Within rev-vdW-DF2, ordered WSe1.5Te0.5 (P3m1, #156) is found to have a volume of 21.7 Å³ per atom. Within DFT-PBE, AlO3Y (R-3c, #167) (uniaxial strain ε = -1.2% along [0001]) is found to have a volume of 10.3 Å³ per atom. Experiment gives unstrained AlO3Y (P63/mmc) a volume of 12.34 Å³/atom (diffraction). Within MACE-MPA-0+D3(BJ) (machine-learned potential), F4Pb (I4/mmm, #139) is found to have a volume of 16.1 Å³ per atom. As measured, it has a volume of 14.48 Å³/atom (diffraction). Within PET-OMAD-S (machine-learned potential), PtAg2 (Fm-3m) is found to have a volume of 19.6 Å³ per atom. HfO9Pb3Zr2 (Amm2, #38) was studied in DFT-PBE, where its volume equals 14.9 Å³ per atom. Within PBE+D4, ordered Ga0.5Al0.5P0.25As0.75 (Cm, #8) (uniaxial strain ε = +2% along [100]) is found to have a volume of 22.5 Å³ per atom. GeO6SiZr (P2, #3) was studied in MACE-MPA-0 (machine-learned potential), where its volume equals 18.7 Å³ per atom. Within PET-MAD-S 1.6 (machine-learned potential), Ge2BiSb3Te8 (C222) is found to have a volume of 32.4 Å³ per atom. Within DFT-PBEsol, BGa2InN4 (Cm, #8) (P = 10 GPa) is found to have a volume of 10.3 Å³ per atom. ReS2Te2Zr (P-6m2, #187) was studied in DFT (LDA), where its volume equals 21.8 Å³ per atom. Within PBE+U, FeLiO6Si2 pyroxene (C2/c, #15) is found to have a volume of 10.8 Å³ per atom. As measured, it has a volume of 10.40 Å³/atom (diffraction). ordered Hf0.25Zr0.5Ti0.25S2 (Pmm2, #25) was studied in MACE-MPA-0 (machine-learned potential) (remark: doubtful: it relaxed to a cell whose proportions differ from the given one's by over 8%), where its volume equals 19.6 Å³ per atom.